First-principles data

According to optB88-vdW, rock-salt yttrium(III) nitride in Fm-3m (-3% uniaxial strain along [001]) has an average volume per atom of 14 Å³/atom. In experiments on unstrained YN (Fm-3m), the volume is 14.50 Å³/atom (diffraction).
According to WC, Ca2CuPd3 in R-3m has a density of states within about 0.2 eV of the Fermi energy of 0.408 states/eV per atom.
At the HSE06 level, HgPbSn2Te4 in P2/m shows an average volume per atom of 32 Å³/atom.
At the r2SCAN level, InRhRuSn in F-43m shows a density of 11.01 g/cm^3, a mean nearest-neighbour distance of 2.777 Å, a unit-cell edge length a of 6.414 Å and an average distance from the In site to its 8 nearest neighbors of 2.777 Å.
At the PBEsol level, Cd3HgSe4 in P-43m shows a lowest zone-center optical phonon frequency (negative if imaginary) of 27.73 cm-1.
According to HSE06, CF2Y2 in P-3m1 has a computed band gap of 2.0 eV.
According to r2SCAN+rVV10, cobalt monosilicide (CoSi) in Immm has an average volume per atom of 11 Å³/atom.
According to BEEF-vdW, MoO4S4W3 in Pm (-2% uniaxial strain along [100]) has an average volume per atom of 16 Å³/atom.
At the AM05+SOC level, GaInYZr in P4mm (remark: doubtful) shows a ⟨vF⟩ of 2.803 10⁵ m/s.
According to r2SCAN, AlCa3O in Pm-3m (on the lattice of Ca3InO) has a mean nearest-neighbour distance of 2.638 Å and an average distance from the Al site to its 12 nearest neighbors of 3.445 Å.
According to HSE06+D3, F2O6P2Ti in P-3m1 (-0.75% biaxial strain in the (0001) plane) (remark: without LO-TO splitting) has a highest phonon wavenumber at q = 0 (without LO–TO splitting) of 1201 cm-1.
At the r2SCAN level, Cl6LiRu in R-3 (remark: not the ground state; doubtful) shows a harmonic mean of the directional hole effective masses of 2.233 m_e.
According to HSE06, BaVZnF6 in P312 has a formation energy from the elements of -3.3 eV per atom.
According to HSE06, Fe2InNb in Fm-3m (+1% biaxial strain in the (110) plane) (remark: without LO-TO splitting) has a highest phonon wavenumber at q = 0 (without LO–TO splitting) of 279 cm-1.
At the PBEsol level, AlMo3Nb2 in P2/m shows an average volume per atom of 16 Å³/atom.
At the r2SCAN level, PtTa in Cmcm (+3% biaxial strain in the (010) plane, other dimensions held) shows a density of states within about 0.2 eV of the Fermi energy of 0.746 states/eV per atom, a ⟨vF⟩ of 3.313 10⁵ m/s, an E_strained − E_unstrained of 46.82 meV atom⁻¹ and an average in-plane stress (tensile positive) of 13.99 GPa.
At the r2SCAN+rVV10 level, CuTiZn in P4mm shows an average volume per atom of 14 Å³/atom.
At the HSE06 level, Ca6Ge2O in Fm-3m shows a formation energy from the elements of -1.0 eV per atom.
According to TPSS, In2SnTe in I-42d (remark: doubtful: it includes the strain energy of another functional's geometry) has a formation energy from the elements of -0.1 eV per atom.
At the PBEsol level, NaAuGeSe2 in P2/c shows a bulk elastic modulus of 26 GPa.
According to r2SCAN, PdTiZr in P4/nmm (+0.8% biaxial strain in the (001) plane) has a strain perpendicular to the (001) plane of -1.212 %.
According to OFR2, AgAl2Ta in P4/mmm has a density of states within about 0.2 eV of the Fermi energy of 0.270 states/eV per atom and a ⟨vF⟩ of 5.806 10⁵ m/s.
At the SG4 level, AlGaS2 in Cm shows a harmonic mean of the directional hole effective masses of 1.336 m_e.
At the rSCAN level, Sb4AlNAs4 in I-4 (+1% uniaxial strain along [110]) shows a density of states within about 0.2 eV of the Fermi energy of 0.075 states/eV per atom.
According to PET-OMAD-S+D3(BJ) (machine-learned potential), PbTe3Zn2 in Imm2 (remark: without LO-TO splitting) has a highest phonon wavenumber at q = 0 (without LO–TO splitting) of 195 cm-1.
At the PBEsol+SOC level, InO2V in R-3m (+4.5% shear strain between [0001] and [1-100]) shows a computed band gap of 0.0 eV.
At the r2SCAN level, GaRuZn in Pmmm shows a density of states within about 0.2 eV of the Fermi energy of 0.485 states/eV per atom, a ⟨vF⟩ of 5.980 10⁵ m/s, an isotropically averaged Drude plasma energy of 5.979 eV and a ρ × λ (directional average) of 10.54 10⁻¹⁶ Ω m².
At the HISS level, Ti3Pt2CoAl3 in P-62m shows an average volume per atom of 15 Å³/atom.
At the PET-OMat-S (machine-learned potential) level, NiGeO3 in R3c (remark: not the ground state) shows a G_VRH of 102.0 GPa, an E_Hill of 259.1 GPa, a single-crystal elastic constant C11 of 344.8 GPa, a single-crystal elastic constant C12 of 137.3 GPa, a single-crystal elastic constant C13 of 102.4 GPa and a single-crystal elastic constant C33 of 317.6 GPa.
According to LDA, dialuminum trisulfide (Al2S3) in Imm2 has an average volume per atom of 21 Å³/atom.
According to PBEsol, NiAgAl in Cmcm (on the lattice of NiCuAl) has a mean nearest-neighbour distance of 2.389 Å and an average distance from the Ag site to its 14 nearest neighbors of 2.688 Å.
According to PBEsol, Si3Ge11 in R3m has a bulk elastic modulus of 73 GPa.